Simulation summary

Calculations on orthorhombic Cs2HfWB2O9 (C2221, no. 20) with DFT-r2SCAN yield a clamped-ion dielectric permittivity ε(∞) of 2.69, a frequency of the softest optical mode at the Brillouin-zone center of 22 1/cm and a maximum zone-center phonon frequency with LO-TO splitting of 1428 1/cm.
Calculations on the (001) surface of Cs4Tl2Ti2O7 (P21/c) with DFT-r2SCAN yield a surface energy σ of 0.25 J/m².
With perturbation theory (r²SCAN), we obtain for AgMg2InSe4 (Cm) an electronic contribution to the dielectric constant as entered in AMSET of 5.9.
With r²SCAN+rVV10, we obtain for rhombohedral ZnGa4P4S (R3m, no. 160) a calculated electronic band gap of 1.57 eV.
Calculations on rhombohedral Ac3Os (R-3c, no. 167) (wavelength: 633, thickness: 10) with DFT-r2SCAN yield a lowest principal plasma energy of 2.25 eV, a principal plasma energy ratio ħω_p,mid/ħω_p,max of 0.82, a power reflection coefficient at 633 nm of 51 %, a plasmonic figure of merit −ε′/ε″ at 633 nm of 0.00, a lightness L* of 78 and an a* (redness/greenness) of -2.
With DFT-HSE06, we obtain for monoclinic ZnBeSi2N4 (Pc, no. 7) a V/N of 9.3 Å³/atom.
With DFT-r2SCAN, we obtain for rhombohedral Ta2NiBe3 (R-3m, no. 166) a shear modulus of 115 GPa and a Young's modulus of 287 GPa.
Calculations on cubic ZnIn6As4Se4 (F-43m, no. 216) (bands: hse06, direction: fastest, kelvin: 300, field: 100, length: 50) with ensemble Monte Carlo (on r²SCAN's valleys corrected by HSE06) yield a maximum of the electron velocity–field curve of 2.00 10⁷ cm/s, a field strength at which the electron drift velocity rises to 90% of its maximum of 7.4 kV/cm, a threshold field Eth for peak electron velocity of 10 kV/cm, an electron velocity roll-off from the peak field Ep to 2E_p of 30 %, a mean electron velocity over the first 50 nm of travel (E = 100 kV/cm) of 4.69 10⁷ cm/s and a Monte Carlo electron mobility along the field of 3000 cm²/Vs.
Calculations on cubic La6YCd (Fm-3m, no. 225) with DFT-r2SCAN yield a maximum magnetic moment on an individual atom of 0.07 Bohr magnetons, a μ_0M_s of 0.02 T and a modulus of the electron spin polarization P(EF) of 7 %.
With DFT-HSE06, we obtain for Y2Zr2O7 (Fd-3m) a formation energy per atom of -3.63 eV atom⁻¹. Measurements on Y2Zr2O7 (Fm-3m) find a formation enthalpy of -985.18 kcal/mol (298 K).
Calculations on Pd4CdSi3 (Pmn21) with DFT-r2SCAN yield a formation energy per atom of -0.43 eV atom⁻¹.
With DFT-r2SCAN, we obtain for orthorhombic La3CoO (Pnma, no. 62) a V/N of 23.0 Å³/atom.
Calculations on cubic ordered Cd0.875Zn0.125Te (F-43m, no. 216) with r²SCAN+rVV10 yield a compression modulus of 44 GPa.
Calculations on rhombohedral Li5AgB6C6 (R-3m, no. 166) with DFT-r2SCAN yield a net magnetic moment μ of 0.00 μ_B/atom.
With DFT-r2SCAN, we obtain for orthorhombic GdInWO6 (Pna21, no. 33) a shear modulus of 74 GPa and a Young's modulus of 192 GPa.
Calculations on monoclinic Li3Zr3TiNi4In3Pb (Cm, no. 8) (temperature: 300, bands: hse06, carriers: electrons, doping: 19) with AMSET without the carriers' screening of phonons (r²SCAN's bands fitted to HSE06's, with spin-orbit coupling) yield an AMSET electron drift mobility at T = 300 K of 110 cm²/Vs, an AMSET-calculated n-type mobility at 300 K along the axis with the second-highest mobility of 122 cm²/Vs, a polar optical phonon (POP) fraction of intrinsic electron scattering at 300 K of 94 %, an intrinsic electron–polar-phonon scattering rate at 300 K of 18.6 per ps, a μe (n = 10¹⁹ cm⁻³, 300 K, AMSET) of 78 cm²/Vs and an electrical conductivity at an electron concentration of 10¹⁹ cm⁻³ and 300 K (AMSET) of 125 S/cm.
Calculations on triclinic Fe5NbO10 (P-1, no. 2) with r²SCAN+U yield a frequency of the softest optical mode at the Brillouin-zone center of 107 1/cm.
With the Bethe-Salpeter equation (on r²SCAN's bands), we obtain for monoclinic Na3TaO4 (sodium orthotantalate) (C2/c, no. 15) (gap: G0W0) a lowest singlet exciton binding energy from the Bethe–Salpeter equation of 1.969 eV, an energy offset ΔE of the lowest optically bright exciton from the lowest singlet state of 207 meV, a splitting between the lowest singlet and the first non-dark singlet of 44 meV, a total oscillator strength of the lowest bright exciton of 0.13 per nm³, an oscillator strength f of the lowest-energy bright exciton, maximized over light polarization of 0.4 per nm³ and an E(S1) − E(T1) of 476.2 meV.
Calculations on orthorhombic NaCa2GdFe4Ti8O24 (Pmm2, no. 25) with r²SCAN+U yield a formation energy per atom of -2.98 eV atom⁻¹.
With Boltzmann equation in PBEsol, we obtain for HgP2 (Pna21) (temperature: 300) an isotropic average of κph at T = 300 K from the Peierls-Boltzmann equation at the PBEsol level of 2.98 W/(m·K), a PBEsol Boltzmann-transport lattice thermal conductivity κl along the lowest-κ direction at 300 K of 2.21 W/(m·K), a ratio of κph in the most conductive direction to that in the least conductive (300 K, Boltzmann equation, PBEsol) of 1.60, an average phonon linewidth-to-frequency ratio at 300 K from the Boltzmann transport equation with PBEsol of 1.63 % and a relative contribution of phonon coherences to the lattice thermal conductivity at 300 K (BTE, PBEsol) of 1.74 %.
With Boltzmann equation in r²SCAN+U, we obtain for layered LiCoO2 (R-3m) (temperature: 300) an average lattice thermal conductivity at 300 K (r2SCAN+U) of 30.1 W/(m·K), a κ_lat along the lowest-conductivity axis (T = 300 K, BTE, r²SCAN+U) of 8.27 W/(m·K), a ratio of κph along the most conductive direction to that along the least conductive (300 K, Boltzmann equation, r²SCAN+U) of 4.96, a r2SCAN+U BTE mode-averaged phonon linewidth normalized by frequency at 300 K of 1.43 % and a coherence fraction κC/κL at 300 K (r2SCAN+U, BTE) of 0.63 %. In experiments on it, the thermal conductivity is 4 W/(m K) (polycrystal, 280 K, steady-state).
With DFT-HSE06, we obtain for tetragonal MnAlSi (P4/mmm, no. 123) (carriers: holes) a mh* in the lightest direction (HSE06) of 1.01 mₑ, a largest eigenvalue of the HSE06 hole effective mass tensor of 21.26 mₑ, an assured m*_DOS,h (HSE06) of 2.00 mₑ, a hole Fermi surface complexity factor (HSE06) of 3.1, an assured hole complexity factor calculated with the HSE06 hybrid functional of 2.3 and a smallest HSE06 direct gap between the top two valence bands near the band edge of 0.38 eV.
With the Bethe-Salpeter equation (on r²SCAN's bands), we obtain for monoclinic ordered LiMgGa0.5Al0.5N2 (P21, no. 4) a lowest singlet exciton binding energy from the Bethe–Salpeter equation of 0.183 eV, an energy offset ΔE of the lowest optically bright exciton from the lowest singlet state of 0.000 meV, a splitting between the lowest singlet and the first non-dark singlet of 0.000 meV, a total oscillator strength of the lowest bright exciton of 0.42 per nm³ and an oscillator strength f of the lowest-energy bright exciton, maximized over light polarization of 1.3 per nm³.
Calculations on rhombohedral Sr2Eu(PO4)2 (R-3m, no. 166) with derived from displacements and Berry phases for the dielectric response (r²SCAN+rVV10) yield a wavenumber of the lowest infrared-active vibration of 37 1/cm.